Calculated properties

MoSTe [R3m], pressure: 1 GPa by DFT-LDA → volume 20 Å³ per atom
CsCl-type cesium iodide [Pm-3m] by r2SCAN meta-GGA → volume 49 Å³ per atom; vs observed: volume 47.62 Å³/atom (diffraction)
CoMo2S4 [C2/m], biaxially strained by +1% in the (001) plane by MACE-MPA-0 (machine-learned potential) → volume 15 Å³ per atom; vs observed: unstrained CoMo2S4 (C2/m): volume 15.82 Å³/atom (diffraction)
W3Mo [Ama2] by DFT (PBEsol) → volume 16 Å³ per atom
ZrNi2 [Fd-3m] by PET-OMat-S (machine-learned potential) → volume 14 Å³ per atom; vs observed: volume 13.78 Å³/atom (diffraction)
SnMg4GeSi2N8 [P1] by DFT (PBE) → volume 12 Å³ per atom
CoMoGe2 [P21] by DFT (PBEsol) → volume 14 Å³ per atom
SnGeSi6 [Cm], biaxially strained by +0.8% in the (010) plane by DFT (PBE) → volume 23 Å³ per atom
ZrN [P63/mmc], -1% uniaxial strain along [1-100] by r2SCAN meta-GGA → volume 12 Å³ per atom; vs observed: unstrained ZrN (Fm-3m): volume 11.99 Å³/atom (diffraction)
Fe3Sb [Pm-3m] by DFT (PBE) → volume 14 Å³ per atom
Ni3PtGeSi3 [Pm] by DFT (PBE) → volume 13 Å³ per atom
BiF3 [Fm-3m], started as Fm-3m by PBE+D3(BJ) → volume 12 Å³ per atom; vs observed: volume 12.09 Å³/atom (295 K, diffraction)